PBEsol gives monoclinic Pb₂ZrSnO₆ (space group Cm) ((001) in-plane biaxial strain of +1.2%) a lattice parameter along the a axis of 8.375 angstrom, a unit-cell edge length b of 8.302 angstrom, a unit-cell edge length c of 4.119 angstrom, a ρ of 8.354 g/cm3, a mean distance to the closest neighbouring atom of 2.111 angstrom and a smallest first-neighbour distance of oxygen of 2.008 angstrom.

PBEsol predicts that tetragonal LaIr₂Si₂ (space group P4/nmm) has a lattice parameter along the a axis of 4.174 angstrom, a unit-cell edge length c of 9.919 angstrom, a ρ of 11.14 g/cm3, a mean distance to the closest neighbouring atom of 2.584 angstrom, a smallest first-neighbour distance of lanthanum of 3.173 angstrom and a maximum distance from La to its first-shell neighbors of 3.286 angstrom. In experiments on LaIr2Si2 (P4/nmm), a = 4.187, c = 9.938 Å (powder XRD).

r2SCAN predicts that monoclinic PbMg₅S₃Se₃ (space group Cm) (at 8 GPa) has a lattice parameter along the a axis of 13.34 angstrom, a unit-cell edge length b of 4.042 angstrom, a unit-cell edge length c of 9.676 angstrom, a ρ of 4.218 g/cm3, a mean distance to the closest neighbouring atom of 2.466 angstrom and a smallest first-neighbour distance of selenium of 2.471 angstrom.

PBEsol predicts that monoclinic ordered In₀.₆Al₀.₂Ga₀.₂As (space group Cm) (under uniaxial strain of -1% in the [010] direction) has a lattice parameter along the a axis of 21.72 angstrom, a unit-cell edge length b of 4.140 angstrom, a unit-cell edge length c of 5.949 angstrom, a ρ of 5.265 g/cm3, a mean distance to the closest neighbouring atom of 2.506 angstrom and a smallest first-neighbour distance of aluminum of 2.453 angstrom.

PBEsol gives rhombohedral ordered In₀.₅Ga₀.₅Te (space group R3̄m) a lattice parameter along the a axis of 4.227 angstrom, a unit-cell edge length c of 20.79 angstrom, a ρ of 6.811 g/cm3 and a mean distance to the closest neighbouring atom of 2.969 angstrom.

PBEsol predicts that orthorhombic TaWTi₂Si₄ (space group Pmm2) ((100) in-plane biaxial strain of +1%) has a lattice parameter along the a axis of 2.969 angstrom, a unit-cell edge length b of 8.141 angstrom, a unit-cell edge length c of 4.948 angstrom, a ρ of 7.952 g/cm3, a mean distance to the closest neighbouring atom of 2.621 angstrom and a smallest first-neighbour distance of titanium of 2.615 angstrom.

rev-vdW-DF2 predicts that trigonal ordered W₀.₇₅Mo₀.₂₅S₀.₂₅Se₁.₇₅ (space group P3m1) has a lattice parameter along the a axis of 3.285 angstrom, a unit-cell edge length c of 25.99 angstrom, a ρ of 8.427 g/cm3, a mean distance to the closest neighbouring atom of 2.523 angstrom, a smallest first-neighbour distance of sulfur of 2.434 angstrom and a maximum distance from S to its first-shell neighbors of 2.434 angstrom.

PBE predicts that CuZn4 (space group C2/m) has a lattice parameter along the a axis of 16.64 angstrom, a unit-cell edge length b of 2.738 angstrom, a unit-cell edge length c of 6.422 angstrom, a ρ of 7.700 g/cm3, a mean distance to the closest neighbouring atom of 2.611 angstrom and a β angle of the conventional unit cell of 106.6 degrees.

r2SCAN predicts that monoclinic ordered TiGe₀.₅Si₁.₅ (space group C2) has a lattice parameter along the a axis of 4.843 angstrom, a unit-cell edge length b of 8.338 angstrom, a unit-cell edge length c of 4.928 angstrom, a ρ of 4.839 g/cm3, a mean distance to the closest neighbouring atom of 2.553 angstrom and a β angle of the conventional unit cell of 119.4 degrees.

PBEsol predicts that alpha-Si₃N₄ has a lattice parameter along the a axis of 7.775 angstrom, a unit-cell edge length c of 5.636 angstrom, a ρ of 3.158 g/cm3, a mean distance to the closest neighbouring atom of 1.732 angstrom, a smallest first-neighbour distance of silicon of 1.726 angstrom and a maximum distance from Si to its first-shell neighbors of 1.753 angstrom. Experimentally, it has a = 7.752 Å (α, X-ray diffraction) and a density of 3.185 g/cm³ (α, x-ray diffraction).

rVV10 gives monoclinic ordered GeS₀.₂₅Te₀.₂₅Se₀.₅ (space group Pm) ((001) in-plane biaxial strain of -1%) a lattice parameter along the a axis of 4.528 angstrom, a unit-cell edge length b of 3.931 angstrom, a unit-cell edge length c of 11.37 angstrom, a ρ of 4.988 g/cm3, a mean distance to the closest neighbouring atom of 2.585 angstrom and a smallest first-neighbour distance of tellurium of 2.771 angstrom.

PBE gives orthorhombic Nb₃W₃Zn₄ (space group Amm2) ((010) in-plane biaxial strain of -1.2%) a lattice parameter along the a axis of 3.390 angstrom, a unit-cell edge length b of 9.675 angstrom, a unit-cell edge length c of 9.472 angstrom, a ρ of 11.67 g/cm3, a mean distance to the closest neighbouring atom of 2.489 angstrom and a smallest first-neighbour distance of niobium of 2.538 angstrom.

PBE predicts that orthorhombic ordered Na₀.₅Li₀.₅C (space group Imm2) ((010) in-plane biaxial strain of +2%) (remark: doubtful) has a lattice parameter along the a axis of 4.122 angstrom, a smallest first-neighbour distance of lithium of 2.276 angstrom and a maximum distance from Li to its first-shell neighbors of 2.276 angstrom.

PBEsol gives CrAl2B2 (space group Imm2) a lattice parameter along the a axis of 3.053 angstrom, a unit-cell edge length b of 7.290 angstrom, a unit-cell edge length c of 5.132 angstrom, a ρ of 3.709 g/cm3 and a mean distance to the closest neighbouring atom of 1.963 angstrom.

PBE predicts that rhombohedral In₇P₅As₂ (space group R3m) ((0001) in-plane biaxial strain of +1%) has a lattice parameter along the a axis of 4.303 angstrom, a unit-cell edge length c of 72.64 angstrom, a ρ of 4.740 g/cm3, a mean distance to the closest neighbouring atom of 2.602 angstrom, a smallest first-neighbour distance of arsenic of 2.653 angstrom and a maximum distance from As to its first-shell neighbors of 2.676 angstrom.

PBEsol gives beta-Sn₃N₄ (under uniaxial strain of -1.5% in the [0001] direction) a lattice parameter along the a axis of 8.869 angstrom, a unit-cell edge length c of 3.384 angstrom, a ρ of 5.939 g/cm3, a mean distance to the closest neighbouring atom of 2.026 angstrom, a smallest first-neighbour distance of nitrogen of 2.025 angstrom and a maximum distance from N to its first-shell neighbors of 2.061 angstrom. Measurements on unstrained Sn3N4 (γ, spinel, Fd-3m) find a density of 7.42 g/cm³.